Simulation summary

crystal, space group, case, method, remark, result, measured
HfTiSiGe, #6, -, MACE-MPA-0 (machine-learned potential), without LO-TO splitting, top optical phonon 341 cm-1, -
RbKBrI, #123, "(110) surface, 3.5 Å slab", HSE03, -, theoretical band gap 4.7 eV, -
TiO2 (titania), -, "(110) film, film thickness ~10 Å", HSE03, -, ionization energy 8.4 eV, -
half-Heusler ScPtSb, F-43m, "neutral Sc vacancy, 24-atom cell, from the pure elements", revPBE, doubtful: it includes the strain energy of another functional's geometry, defect formation energy 3.5 eV, -
Bi2Sb2S3Se3, Cm, "neutral Sb-on-S antisite (site 2 of 3), 30-atom cell, from the pure elements", PBE+D3(BJ), -, defect formation energy 1.1 eV, -
Li2SiO3, Cmc21, -, PET-OMAD-S (machine-learned potential), -, volume 10 Å³/atom, "volume 9.83 Å³/atom (298 K, diffraction)"
FeSi-type PdAl, -, -, PBE, -, volume 15 Å³/atom, -
YScIn2N4, #6, "C_N center (site 5 of 8), doped with 12.5% carbon", PBEsol, -, lattice constant a 5.765 Å; lattice constant b 3.314 Å; lattice constant c 10.88 Å; mean distance from the doped site to its 6 nearest neighbours 2.349 Å; change in volume per atom 1.371 %, -
InGaSb2, #156, "neutral H_i center, 36-atom cell, chemical potentials of the pure elements", PBEsol, doubtful, defect formation energy 1.0 eV, -
RuNiAgAl2, #107, "(110) surface, 4.2 Å slab", PBE, -, density of states within about 0.2 eV of the Fermi level 0.827 states/eV per atom, -
TiTaSi4, #22, "(110) surface, 4.2 Å slab", PBEsol, -, work function 4.0 eV, -
yuanjiangite (AuSn), -, -, LDA, -, volume 22 Å³/atom, volume 22.35 Å³/atom (diffraction)